DFT results

Task: estimate the optB88-vdW result for fluorite-type AuIn$_{2}$.
Answer: electronic density of states near the Fermi level (within about 0.2 eV) 0.348 states/eV per atom and Fermi velocity averaged over the Fermi surface 11.73 10⁵ m/s

Task: estimate the vdW-DF2 result for breithauptite (NiSb) (P6$_{3}$/mmc, #194).
Answer: electronic density of states near the Fermi level (within about 0.2 eV) 0.691 states/eV per atom and Fermi velocity averaged over the Fermi surface 5.323 10⁵ m/s

Task: estimate the AM05 result for MgGeP$_{2}$ (P3m1, #156) (remark: doubtful).
Answer: electronic density of states near the Fermi level (within about 0.2 eV) 0.190 states/eV per atom

Q: What does r2SCAN give for NbZrN$_{2}$ (P4/nmm, #129) (constrained to the HfZrN$_{2}$ lattice)?
A: The electronic density of states near the Fermi level (within about 0.2 eV) is 0.365 states/eV per atom.

Q: What does PBEsol give for C54 NbSi$_{2}$?
A: The electronic density of states near the Fermi level (within about 0.2 eV) is 0.330 states/eV per atom, the polarization-averaged intraband plasma energy is 3.875 eV and the orientation-averaged ρλ product is 17.44 10⁻¹⁶ Ω m².
In the lab, NbSi2 (P6222) shows a plasma energy of 2.3 eV (optical).

Task: estimate the optB88-vdW result for Hf$_{2}$CP (R$\bar{3}$m, #166).
Answer: electronic density of states near the Fermi level (within about 0.2 eV) 0.305 states/eV per atom and Fermi velocity averaged over the Fermi surface 6.784 10⁵ m/s

Q: What does LDA (VWN) give for hexagonal MgB$_{2}$?
A: The electronic density of states near the Fermi level (within about 0.2 eV) is 0.234 states/eV per atom and the Fermi velocity averaged over the Fermi surface is 8.395 10⁵ m/s.

Task: estimate the RPBE result for WHfN$_{2}$ (P$\bar{6}$m2, #187) (constrained to the WMoN$_{2}$ lattice).
Answer: electronic density of states near the Fermi level (within about 0.2 eV) 0.176 states/eV per atom and Fermi velocity averaged over the Fermi surface 2.856 10⁵ m/s

Task: estimate the r2SCAN result for NbVSi (P3m1, #156).
Answer: electronic density of states near the Fermi level (within about 0.2 eV) 0.526 states/eV per atom, Fermi velocity averaged over the Fermi surface 4.819 10⁵ m/s, polarization-averaged intraband plasma energy 5.029 eV, intraband plasma frequency ω$_{p}$ (E ∥ ab) 5.275 eV, ω$_{p}$ ∥ c 4.497 eV and orientation-averaged ρλ product 11.44 10⁻¹⁶ Ω m²

Task: estimate the PBEsol result for α-Ti (P6$_{3}$/mmc, #194) ((0001) biaxial strain, ε = -1.5%).
Answer: electronic density of states near the Fermi level (within about 0.2 eV) 1.058 states/eV per atom, Fermi velocity averaged over the Fermi surface 2.747 10⁵ m/s, polarization-averaged intraband plasma energy 3.874 eV, intraband plasma frequency ω$_{p}$ (E ∥ ab) 3.763 eV, ω$_{p}$ ∥ c 4.087 eV and orientation-averaged ρλ product 11.66 10⁻¹⁶ Ω m²
In experiments on unstrained Ti (P63/mmc), the plasma energy is 2.52 eV (Drude fit by eye to infrared optical constants).

Q: What does PBE give for InPd2Sb (P-6m2) (on the lattice of InCu2Sb)?
A: The electronic density of states near the Fermi level (within about 0.2 eV) is 0.433 states/eV per atom and the Fermi velocity averaged over the Fermi surface is 8.630 10⁵ m/s.

Q: What does RPBE give for Hf2TiCN2 (P-3m1)?
A: The electronic density of states near the Fermi level (within about 0.2 eV) is 0.332 states/eV per atom.

Q: What does PBEsol+SOC give for ZrCd$_{2}$Al (Fm$\bar{3}$m, #225)?
A: The electronic density of states near the Fermi level (within about 0.2 eV) is 0.924 states/eV per atom and the Fermi velocity averaged over the Fermi surface is 3.834 10⁵ m/s.

Task: estimate the PBEsol result for Ta3NbC4 (P4/mmm).
Answer: electronic density of states near the Fermi level (within about 0.2 eV) 0.308 states/eV per atom, Voigt–Reuss–Hill shear modulus 215.3 GPa, E$_{VRH}$ 533.3 GPa, elastic stiffness coefficient c$_{11}$ 611.8 GPa, elastic stiffness coefficient c$_{12}$ 278.4 GPa and elastic stiffness coefficient c$_{13}$ 124.3 GPa

Task: estimate the PBE result for Zr$_{2}$VCN$_{2}$ (I4mm, #107) (remark: doubtful).
Answer: electronic density of states near the Fermi level (within about 0.2 eV) 0.560 states/eV per atom

Task: estimate the PBEsol result for Ta$_{2}$Si (I4/mcm, #140) (under biaxial strain of +3% in the (110) plane, other dimensions fixed).
Answer: electronic density of states near the Fermi level (within about 0.2 eV) 0.578 states/eV per atom, polarization-averaged intraband plasma energy 3.379 eV, orientation-averaged ρλ product 16.83 10⁻¹⁶ Ω m², strain-induced change in total energy 43.82 meV per atom and average in-plane stress (tensile positive) 13.71 GPa

Task: estimate the LDA result for B1 ScS (P = 4 GPa).
Answer: electronic density of states near the Fermi level (within about 0.2 eV) 0.459 states/eV per atom and Fermi velocity averaged over the Fermi surface 8.090 10⁵ m/s

Q: What does PBE give for theta-TaN (P-6m2) (+2.25% uniaxial strain along [1-100])?
A: The electronic density of states near the Fermi level (within about 0.2 eV) is 0.029 states/eV per atom, the strain-induced change in total energy is 9.303 meV per atom and the uniaxial stress (tension positive) is 12.10 GPa.

Task: estimate the r2SCAN result for fluorite-type PtGa2 (Fm-3m).
Answer: electronic density of states near the Fermi level (within about 0.2 eV) 0.355 states/eV per atom, Fermi velocity averaged over the Fermi surface 11.34 10⁵ m/s, polarization-averaged intraband plasma energy 8.477 eV and orientation-averaged ρλ product 8.115 10⁻¹⁶ Ω m²

Q: What does WC give for B2 AgCd?
A: The electronic density of states near the Fermi level (within about 0.2 eV) is 0.250 states/eV per atom and the Fermi velocity averaged over the Fermi surface is 14.59 10⁵ m/s.

Q: What does PBEsol give for hcp Tc (P6$_{3}$/mmc, #194)?
A: The electronic density of states near the Fermi level (within about 0.2 eV) is 0.973 states/eV per atom, the Fermi velocity averaged over the Fermi surface is 5.164 10⁵ m/s, the polarization-averaged intraband plasma energy is 8.317 eV, the intraband plasma frequency ω$_{p}$ (E ∥ ab) is 7.718 eV, the ω$_{p}$ ∥ c is 9.402 eV and the orientation-averaged ρλ product is 4.791 10⁻¹⁶ Ω m².

Q: What does PBE give for AlB2-type TiB2 (P6/mmm)?
A: The electronic density of states near the Fermi level (within about 0.2 eV) is 0.130 states/eV per atom.

Q: What does LDA give for Ba$_{2}$MgWS$_{6}$ (Fm$\bar{3}$m, #225)?
A: The electronic density of states near the Fermi level (within about 0.2 eV) is 0.278 states/eV per atom.

Task: estimate the AM05 result for Ti2NbCN2 (I4mm).
Answer: electronic density of states near the Fermi level (within about 0.2 eV) 0.310 states/eV per atom

Task: estimate the PBEsol result for AlB2-type ZrB$_{2}$ (P6/mmm, #191) (under biaxial strain of -2.4% in the (11$\bar{2}$0) plane, other dimensions fixed).
Answer: electronic density of states near the Fermi level (within about 0.2 eV) 0.098 states/eV per atom, polarization-averaged intraband plasma energy 4.551 eV, orientation-averaged ρλ product 22.56 10⁻¹⁶ Ω m², strain-induced change in total energy 24.88 meV per atom and average in-plane stress (tensile positive) -17.48 GPa

Task: estimate the WC result for AlB2-type TaB$_{2}$ (P6/mmm, #191) ((11$\bar{2}$0) biaxial strain, ε = -1%).
Answer: electronic density of states near the Fermi level (within about 0.2 eV) 0.312 states/eV per atom and Fermi velocity averaged over the Fermi surface 9.076 10⁵ m/s

Q: What does PBE+SOC give for AuCu3-type YIn$_{3}$ (under biaxial strain of +1% in the (001) plane, other dimensions fixed)?
A: The electronic density of states near the Fermi level (within about 0.2 eV) is 0.451 states/eV per atom and the Fermi velocity averaged over the Fermi surface is 7.034 10⁵ m/s.

Task: estimate the PBEsol result for W$_{2}$RhAl$_{5}$ (P4/mmm, #123).
Answer: electronic density of states near the Fermi level (within about 0.2 eV) 0.638 states/eV per atom, Voigt–Reuss–Hill shear modulus 76.03 GPa, E$_{VRH}$ 198.9 GPa, elastic stiffness coefficient c$_{11}$ 242.9 GPa, elastic stiffness coefficient c$_{12}$ 166.8 GPa and elastic stiffness coefficient c$_{13}$ 116.3 GPa

Q: What does revTPSS give for LiPdGa2 (Fm-3m) (on the lattice of LiPdAl2)?
A: The electronic density of states near the Fermi level (within about 0.2 eV) is 0.209 states/eV per atom and the Fermi velocity averaged over the Fermi surface is 11.10 10⁵ m/s.

Task: estimate the r2SCAN result for VFe$_{2}$In (Fm$\bar{3}$m, #225) (constrained to the VFe$_{2}$Al lattice) (remark: doubtful: the average over energy may be far from the value at the Fermi level itself, and can even change the other way).
Answer: electronic density of states near the Fermi level (within about 0.2 eV) 0.129 states/eV per atom

Task: estimate the PBE result for WNbAlC (P$\bar{6}$m2, #187).
Answer: electronic density of states near the Fermi level (within about 0.2 eV) 0.386 states/eV per atom

Q: What does PBEsol give for AgCuAl (P3m1, #156)?
A: The electronic density of states near the Fermi level (within about 0.2 eV) is 0.299 states/eV per atom, the Fermi velocity averaged over the Fermi surface is 9.413 10⁵ m/s, the Voigt–Reuss–Hill shear modulus is 39.05 GPa, the E$_{VRH}$ is 105.8 GPa, the elastic stiffness coefficient c$_{11}$ is 173.3 GPa and the elastic stiffness coefficient c$_{12}$ is 98.74 GPa.